{"formula": "hexagonal Au3Pd2Sr", "sg": "P6/mmm", "xc": "DFT-r2SCAN", "mass per unit volume [g/cm^3]": 12.25, "signed distance to the hull of all other phases (positive above) [meV/atom]": -5, "E_coh per atom [eV atom⁻¹]": 3.92, "Fermi-level density of states [per eV per atom]": 0.26}
{"formula": "hexagonal Ni3ScB2", "sg": "P6/mmm", "xc": "DFT-r2SCAN", "modulus of rigidity [GPa]": 115, "E [GPa]": 294}
{"formula": "tetragonal FeBiO4", "sg": "I4_1md", "xc": "r2SCAN+U", "largest altermagnetic band splitting [eV]": 0.49, "average altermagnetic (AM) splitting of opposite-spin bands [eV]": 0.090, "energy of the lowest non-altermagnetic order relative to the lowest altermagnetic order [meV per magnetic atom]": 38.9}
{"formula": "trigonal RuNiAsO6", "sg": "P312", "xc": "r2SCAN+U", "mass per unit volume [g/cm^3]": 5.96}
{"formula": "KSbP2Se6", "sg": "P21", "xc": "r2SCAN+rVV10", "ΔE_f [eV atom⁻¹]": -0.4}
{"formula": "rhombohedral EuSiP2O8", "sg": "R-3", "xc": "r2SCAN+U, with Eu²⁺ and U = 5 eV", "r2SCAN+U energy of the lowest unoccupied 4f state [eV]": 12.9, "uppermost filled 4f level position calculated with r2SCAN + Hubbard U [eV]": 2.0}
{"formula": "tetragonal Ag2RaSi2", "sg": "I4/mmm", "xc": "DFT-r2SCAN", "ΔE_f [eV atom⁻¹]": -0.2}
{"formula": "orthorhombic Mo2VSi6", "sg": "Fmmm", "case": "no spin", "xc": "DFT-r2SCAN", "mass per unit volume [g/cm^3]": 5.79, "E_coh per atom [eV atom⁻¹]": 5.32, "Fermi-level density of states [per eV per atom]": 0.35}
{"formula": "cubic PbSrBa", "sg": "F-43m", "xc": "DFT-r2SCAN", "V/N [A^3/atom]": 47}
{"formula": "monoclinic Cr2NaO4", "sg": "C2/m", "xc": "DFT-PBE", "signed distance to the hull of all other phases (positive above) [meV/atom]": 37, "E_coh per atom [eV atom⁻¹]": 5.04, "Fermi-level density of states [per eV per atom]": 0.38}
{"formula": "triclinic CrAl2BO6", "sg": "P1", "xc": "r2SCAN+U", "maximum magnetic moment on an individual atom [Bohr magnetons]": 2.30, "J_s [T]": 0.00, "energy of the lowest non-ferromagnetic order relative to the ferromagnetic state [meV per magnetic atom]": -62}
{"formula": "tetragonal MoScF6", "sg": "P4/mmm", "xc": "DFT-PBE", "net magnetic moment μ [μ_B/atom]": 0.0}
{"formula": "monoclinic cesium tetrathiotungstate (Cs2WS4)", "sg": "Pm", "xc": "r2SCAN+rVV10", "calculated E_gap [eV]": 2.5}
{"formula": "Mn5Fe2O4S4", "sg": "I-4m2", "xc": "DFT-r2SCAN", "maximum magnetic moment on an individual atom [Bohr magnetons]": 4.13, "J_s [T]": 0.24, "energy of the lowest non-ferromagnetic order relative to the ferromagnetic state [meV per magnetic atom]": -372}
{"formula": "EuH2B2O3", "sg": "P31m", "xc": "DFT-r2SCAN", "ΔE_f [eV atom⁻¹]": -2.0}
{"formula": "trigonal FeCa7Te8", "sg": "P3m1", "xc": "DFT-r2SCAN", "maximum magnetic moment on an individual atom [Bohr magnetons]": 3.26, "J_s [T]": 0.00, "energy of the lowest non-ferromagnetic order relative to the ferromagnetic state [meV per magnetic atom]": -34}
{"formula": "ThU3N4", "sg": "P4/mmm", "xc": "DFT-r2SCAN", "maximum magnetic moment on an individual atom [Bohr magnetons]": 1.61, "J_s [T]": 0.00, "absolute value of the spin polarization at E_F [%]": 0.0, "energy of the lowest non-ferromagnetic order relative to the ferromagnetic state [meV per magnetic atom]": -6}
{"formula": "TlMo2F7", "sg": "Fm-3m", "xc": "DFT-HSE06", "calculated E_gap [eV]": 3.0}
{"formula": "triclinic Sn4Cs2Se9", "sg": "P1", "xc": "DFT-HSE06", "calculated E_gap [eV]": 1.6}
{"formula": "cubic VCsN2", "sg": "Fd-3m", "xc": "the RPA on formation and cohesion (on PBEsol's orbitals)", "formation energy in the random phase approximation [eV atom⁻¹]": -0.72, "RPA atomization energy per atom [eV atom⁻¹]": 4.55}
{"formula": "tetragonal SnZnNa2S4", "sg": "I-4", "case": "compare: mixture", "xc": "RPBE against the same mixture", "RPBE reaction energy for formation from the competing phases [meV/atom]": -24}
{"formula": "triclinic Li2C12IBr", "sg": "P1", "xc": "r2SCAN+rVV10", "calculated E_gap [eV]": 0.0}
{"formula": "orthorhombic Fe4Ba4O9", "sg": "Cmmm", "xc": "r2SCAN+U", "net magnetic moment μ [μ_B/atom]": 0.0}
{"formula": "hexagonal AuKTe", "sg": "P-6m2", "xc": "DFT-PBE", "V/N [A^3/atom]": 33, "measured": "AuKTe (P63/mmc): volume 30.36 Å³/atom (diffraction)"}